Compound	Symmetry	Case	Theory	Remark	Result	lab value
potassium silver gold arsenide (K3Ag2AuAs2)	C2/m	+2.4% biaxial strain parallel to (001), zero out-of-plane strain	PBEsol	-	hole mass (harmonic mean over directions) 0.516 m_e; energy relative to the unstrained cell 5.120 meV/atom; mean in-plane stress, positive in tension 1.220 GPa	-
CdAg2GeS2Se2	Fmm2	-	PBEsol	doubtful: the gap is so narrow that the bands may be crossed or inverted	calculated smallest direct gap 0.033 eV	-
Sr2Ra2SiGe	P-4m2	-	AK13	-	calculated band gap 1.5 eV	-
niobium boride (Nb5B6)	Cmmm	under uniaxial strain of +1.5% in the [010] direction, other dimensions fixed	r²SCAN	-	mean distance to the nearest neighbour 2.108 Å; shortest distance from B to its first shell of neighbours 1.834 Å; longest distance from B to its first shell of neighbours 1.882 Å	-
lanthanum tantalum niobium oxide (La2TaNbO8)	C2	-	HSE06	-	shortest distance from O to its first shell of neighbours 1.838 Å; longest distance from O to its first shell of neighbours 1.931 Å	-
C12H18Cd2Cl4N6Se2	P-1	-	HSE06+D3	-	density 2.329 g/cm³; mean distance to the nearest neighbour 1.349 Å; lattice constant a 7.790 Å; lattice constant b 8.724 Å; lattice constant c 8.793 Å; mean distance from the Se site to its first shell of neighbours 1.850 Å	-
cesium cadmium aluminum phosphide (CsCdAlP2)	C2/m	-	PET-MAD-S 1.6 (machine-learned potential)	-	energy of formation -0.5 eV per atom	-
Zr2Ni12Si7	P-3	-	r²SCAN	-	lattice constant a 9.143 Å; lattice constant c 3.545 Å; density 7.010 g/cm³; mean distance to the nearest neighbour 2.314 Å; shortest distance from Ni to its first shell of neighbours 2.259 Å; longest distance from Ni to its first shell of neighbours 2.740 Å	-
Ta2O5 (tantalum(V) oxide)	Pbam	+2% [100] uniaxial strain	r²SCAN	-	calculated smallest direct gap 3.443 eV	unstrained Ta2O5 (Amm2): band gap 4.0 eV (powder, diffuse reflectance)
intermetallic Rh6IrPt	P4/mmm	-	HSEsol	-	calculated band gap 0.0 eV	-
MoRuS4Cl	P4/nmm	-	rVV10	-	lowest optical phonon at the zone centre (negative if imaginary) -79.23 cm⁻¹	-
Heusler SnMnCu2	-	↑↑↓↓	LDA	-	net moment 0.0 μB per atom	SnMnCu2 (Fm-3m): saturation moment per atom 1.02 μB
niobium palladium silicide (NbPdSi)	Pnma	ε_biax = +2% in the (001) plane	PBEsol	-	calculated band gap 0.0 eV	-
Zn2TaN3	C2/m	-	SevenNet-0 (machine-learned potential)	without LO-TO splitting	top optical phonon 655 cm⁻¹	-
ErSeBr	Pmmn	using the ErSeI cell parameters	HSE06+D3(BJ)	-	calculated band gap 3.0 eV	-
intermetallic Co10CuRu	Cm	-	PBEsol	-	volume 11 Å³ per atom	-
Co2Ta2GeSi	Pmc2_1	-	PBEsol	-	calculated band gap 0.0 eV	-
Cd2Ba2As2O	I4/mmm	-	MS-PBEl	-	density of states within about 0.2 eV of the Fermi level 0.114 states/eV per atom	-
strontium cadmium copper arsenide (SrCdCu2As2)	P-3m1	-	PBEsol	-	density of states within about 0.2 eV of the Fermi level 0.127 states/eV per atom	-
intermetallic TaPd6Zn	P4/mmm	-	HSE12s	-	density of states within about 0.2 eV of the Fermi level 0.179 states/eV per atom	-
indium palladium bismuth antimonide (InPd4BiSb2)	Cm	ordered Cm structure	r²SCAN	-	volume 21 Å³ per atom	-
Y4Al5Zn	Amm2	+1% uniaxial strain along [100], other dimensions held	OFR2	-	density of states within about 0.2 eV of the Fermi level 0.777 states/eV per atom	-
MnAg3	Pm-3m	-	r²SCAN	not the ground state	elastic Debye temperature 246.0 K	-
barium strontium cobalt oxide (Ba3SrCo2O9)	P-3m1	-	r²SCAN	-	net moment 0.3 μB per atom	-
Nb3Co2RuSi3	P3m1	-	SevenNet-l3i5 (machine-learned potential)	-	elastic constant C44 64.95 GPa; Poisson's ratio (Hill average) 0.426; longitudinal speed of sound in a polycrystal 5.623 km/s; transverse speed of sound in a polycrystal 2.022 km/s; elastic Debye temperature 272.7 K	-
A15 AuNb3	-	ε_biax = -2.4% in the (001) plane	BEEF-vdW	-	volume 17 Å³ per atom	unstrained AuNb3 (Pm-3n): volume 17.66 Å³/atom (diffraction)
C5H10N2O7P2	P-1	2 GPa	r2SCAN0	-	calculated band gap 7.2 eV	-
Hf5Mn4Fe	P4/mmm	-	LDA	doubtful	elastic constant C44 57.23 GPa; Poisson's ratio (Hill average) 0.327; longitudinal speed of sound in a polycrystal 4.707 km/s; transverse speed of sound in a polycrystal 2.385 km/s; elastic Debye temperature 325.6 K	-
intermetallic CoRuCu16	C2/m	-	r²SCAN	doubtful: it includes the strain energy of another functional's geometry	energy of formation 0.1 eV per atom	-
rubidium lead antimonide (Rb2PbSb2)	Ibam	-	r²SCAN	-	shear modulus (Hill average) 5.03 GPa; Young's modulus (Hill average) 13.52 GPa; Poisson's ratio (Hill average) 0.344; longitudinal speed of sound in a polycrystal 2.154 km/s; transverse speed of sound in a polycrystal 1.051 km/s	-
Al2Ga2PSb3	C2	-	MACE-MPA-0 (machine-learned potential)	-	lowest optical phonon at the zone centre (negative if imaginary) 68.46 cm⁻¹	-
intermetallic Rh3NiGa2	P-3m1	-	BEEF-vdW	-	net moment 0.2 μB per atom	-